First-principles data

formula & space group & system & method & remark & result & experiment \\
\hline
ordered InSe0.5S0.5 & - & neutral vacant Se site (Va_Se) in a sheet, 36-atom cell, chemical potentials of the pure elements & r2SCAN & doubtful: it includes the strain energy of another functional's geometry & energy of formation 2.50 eV & - \\
ordered In0.5GaAl0.5O3 & R3 & - & LDA & - & m_h* (harmonic average over directions) 1.607 m_0; isotropic shear modulus μ (Hill approximation) 100.3 GPa; polycrystalline Young's modulus (Hill) 260.9 GPa; elastic modulus C11 397.3 GPa; elastic modulus C12 176.8 GPa; elastic modulus C13 126.6 GPa & - \\
ordered MoS1.5Se0.5 & Cm & ultrathin sheet, 1L & GLLB-SC & - & m_h* (harmonic average over directions) 0.584 m_0 & - \\
Mg2ZnO3 & Immm & (010) surface, 4.3 Å thick film & PBEsol+D3(BJ) & - & theoretical band gap 2.50 eV & - \\
ordered W0.5Mo0.5O3 & Pmn21 & ultrathin sheet, 1L & r²SCAN+rVV10 & - & cleavage energy 0.42 J/m² & - \\
In & R-3m & neutral In interstitial, 27-atom cell & PBEsol & doubtful: the cell, or its vacuum, may be too small for this result & average DOS within approximately ±0.4 eV of the Fermi level 0.468 states/eV per atom & - \\
rutile-type ZrO2 & - & (100) surface, 12.3 Å thick film & r2SCAN & - & theoretical direct gap E_g,dir 4.168 eV & bulk ZrO2 (monoclinic, P21/c): smallest direct gap = 5.3 eV (electron energy loss spectroscopy) \\
CuPt-ordered InAs0.5Sb0.5 & - & (11-20) surface, 8.9 Å thick film & PBEsol+D3(BJ) & - & ionization potential 4.76 eV & - \\
InAlO3 & P63/mmc & neutral In-on-Al antisite defect (In_Al), calculated in a cell of 30 atoms & HSE06@PBE & - & theoretical max. energy gap near E_F 3.849 eV; theoretical ε(lowest unoccupied) − ε(highest occupied) 3.849 eV & - \\
ordered Hf0.5Zr0.5O2 & - & (010)-cut slab, about 10 Å thick, orientation given in the ordered crystal's axes, with sulfur in place of the outermost oxygen & r2SCAN & - & ionization potential 7.27 eV & - \\
CrAu4 & I4/m & (110) surface, 4.6 Å film & PBE & - & average DOS within approximately ±0.2 eV of the Fermi level 0.536 states/eV per atom; spin polarisation near the Fermi level 47.55 % & - \\
ScNb & P-6m2 & (11-20) surface, 6.1 Å film & PBE & - & average nearest-neighbor distance 2.797 angstrom; vertical distance between the film's topmost and bottommost nuclei 4.953 angstrom; min. internuclear distance 2.649 angstrom & - \\
Pt4TeSSe6 & Pm & - & PBE+D3(BJ) & - & mean separation ⟨d⟩ between sulfur and its 3 closest neighbors 2.443 angstrom; mean separation ⟨d⟩ between tellurium and its 3 closest neighbors 2.635 angstrom & - \\
KAgO2 & P21/c & - & MACE-MPA-0 (machine-learned potential) & without LO-TO splitting & highest Γ-point phonon frequency 479 1/cm & - \\
CoPd2NiGe4 & Pm & - & r2SCAN & - & average DOS within approximately ±0.4 eV of the Fermi level 0.327 states/eV per atom & - \\
fcc Ag & - & substitutional Si (Si_Ag), substitution level 1/27 & SCC-DFTB (tight binding) & - & average DOS within approximately ±0.4 eV of the Fermi level 0.315 states/eV per atom & - \\
alpha-cristobalite SiO2 & P43212 & (100) surface, 7.6 Å thick film & non-SCC DFTB (tight binding) & - & E_surf 0.56 J/m² & SiO2 (phase not stated): mean surface energy = 0.287 J/m² (surface free energy in vacuo) \\
ordered Sn0.5Ge0.5Te1.25Se0.75 & - & ultrathin sheet & PBEsol & - & average DOS within approximately ±0.4 eV of the Fermi level 0.485 states/eV per atom; mixing energy relative to isostructural SnGeSe4 and SnGeTe4 sheets 23.18 meV atom⁻¹ & - \\
ordered In0.2Ga0.4Al0.4Sb & R3m & - & MACE-MPA-0 (machine-learned potential) & without LO-TO splitting & highest Γ-point phonon frequency 289 1/cm & - \\
LiFe6SiGe3 & R3m & - & PET-OMat-S (machine-learned potential) & - & isotropic shear modulus μ (Hill approximation) 62.19 GPa; polycrystalline Young's modulus (Hill) 161.0 GPa; max. Γ phonon freq. (computed cell) 452.9 1/cm; LiFe6Ge4–LiFe6Si4 mixing energy (R-3m endmembers as reference) 1.773 meV atom⁻¹ & - \\
ordered BiSb0.5As0.5 & Pm & - & PW91 & doubtful: it includes the strain energy of another functional's geometry & BiSb–BiAs mixing energy (R3m endmembers as reference) 24.26 meV atom⁻¹ & - \\
In2AlP3 & P3m1 & neutral In self-interstitial (In_i), calculated in a cell of 24 atoms & r2SCAN & doubtful & net spin magnetic moment per cell 0.332 Bohr magnetons; highest spin moment of any atom 0.034 Bohr magnetons & - \\
ordered In0.25Ga0.75As & P-43m & - & PBE & - & theoretical band gap 0.00 eV & In0.25Ga0.75As (alloy, F-43m): band gap = 1.18 eV (film, strained on GaAs, optical measurement) \\
ordered In0.5Ga0.5P0.5As0.5 & Cm & (010) surface, 6.2 Å thick film & PBE & - & E_surf 0.49 J/m² & - \\